DFT results

## CaSi2 (calcium disilicide) (No. 63)
a learned potential, on a structure that the potential relaxed and DFT didn't results
MLIP-relaxed volume (no DFT relaxation): 21.23 Å³/atom
formation energy from a machine-learning potential on its own relaxed structure without DFT relaxation: -0.127 eV atom⁻¹
ML-potential decomposition energy (negative if stable, structure relaxed by the potential and not by DFT): 257 meV atom⁻¹
lab value: CaSi2 (C12, R-3m): formation enthalpy -0.522 eV/atom (298 K); CaSi2 (P-3m1): volume 22.25 Å³/atom (diffraction)

## Al3O3N (R-3m)
PBE results
ρ: 3.63 g/cm3
signed distance to the hull of all other phases (positive above): 48 meV atom⁻¹
energy of cohesion: 6.04 eV atom⁻¹
lab value: Al3O3N (cubic, Fd-3m): density 3.78 g/cm³ (calculated from lattice parameter)